Computed values

GaPO$_2$S$_2$ [P1] was studied in WC, where its calculated band-gap energy equals 2.7 eV.
Within HSE06 hybrid DFT, Al$_3$BN$_2$P$_2$ [P$\bar{4}$m2] (+2.4% biaxial (001) strain at constant perpendicular cell length) is found to have a calculated band-gap energy of 1.3 eV.
Within HISS, AuCo$_3$Ca$_2$ [R$\bar{3}$m] is found to have a calculated band-gap energy of 0.0 eV.
Within WC, Mg$_2$Cd$_2$S$_3$Se [Pmm2] (pressure: 1 GPa) is found to have a calculated band-gap energy of 1.7 eV.
Zn$_6$Te$_5$Se [Cm] was studied in r2SCAN meta-GGA, where its calculated band-gap energy equals 1.4 eV.
GaTiCa [P4/nmm] was studied in PBEsol+DMFT, where its calculated band-gap energy equals 0.0 eV.
NaYS$_2$ [P2/m] was studied in HSE06 hybrid DFT, where its calculated band-gap energy equals 3.4 eV. Experimentally, NaYS2 (R-3m) has a band gap of 4.01 eV (doped, band edge in photoluminescence excitation).
AlInSb$_2$ [P3m1] was studied in r2SCAN0, where its calculated band-gap energy equals 1.9 eV.
Within GW (G₀W₀@HSE06), Ca2RuH6 [Fm-3m] is found to have a calculated band-gap energy of 4.5 eV.
Within HSE06 hybrid DFT, stannite ZnCu$_2$SiTe$_4$ (pressure: 3 GPa) is found to have a calculated band-gap energy of 1.2 eV. In experiments on ZnCu2SiTe4 (stannite, I-42m) at ambient pressure, the band gap is 1.47 eV (300 K, direct).
Within HISS, InAg$_2$Ni [I4/mmm] (with the lattice vectors of AuAg$_2$In) is found to have a calculated band-gap energy of 0.0 eV.
Within sX-LDA, AuCaSb [P6$_3$mc] is found to have a calculated band-gap energy of 0.0 eV.
TiMoSSe3 [P3m1] (+0.8% biaxial strain in the (0001) plane) was studied in r2SCAN meta-GGA, where its calculated band-gap energy equals 0.0 eV.
D03 Fe3Ga [Fm-3m] (+6.75% shear strain between [001] and [110]) was studied in HSE06 hybrid DFT, where its calculated band-gap energy equals 0.0 eV.
Within r2SCAN meta-GGA, PtCoMoTa [Pmmm] is found to have a calculated band-gap energy of 0.0 eV.
Within HSEsol, Ag$_4$I$_3$Cl [Pm$\bar{3}$m] is found to have a calculated band-gap energy of 1.0 eV.
Hf2V3Mn [R-3m] was studied in MS0, where its calculated band-gap energy equals 0.0 eV.
Within HSE06 hybrid DFT, Mg$_4$KSb$_3$ [R$\bar{3}$m] is found to have a calculated band-gap energy of 1.2 eV.
BiSr$_2$SbO$_6$ [R$\bar{3}$] was studied in HSE06 hybrid DFT, where its calculated band-gap energy equals 3.4 eV.
Within WC+SOC, zinc-blende cadmium(II) selenide (ε = +3% along [110], all other strain components zero) is found to have a calculated band-gap energy of 0.2 eV. Experiment gives unstrained CdSe (sphalerite, F-43m) a band gap of 1.7 eV (300 K, direct).
Within HSE06 hybrid DFT, IrSiSe [P21/c] (on the lattice of IrSiTe) is found to have a calculated band-gap energy of 1.4 eV.
Within HSE06 hybrid DFT, ZrTlS$_2$Cl [P2$_1$/m] is found to have a calculated band-gap energy of 2.0 eV.
white tin (elemental tin) (biaxially strained by +1.6% in the (100) plane) was studied in DFT (PBEsol), where its calculated band-gap energy equals 0.0 eV. In experiments on unstrained Sn (I41/amd), the band gap is 0 eV (a metal, no gap).
Within r2SCAN meta-GGA, SnSc$_2$CaO$_6$ [R3] is found to have a calculated band-gap energy of 4.3 eV.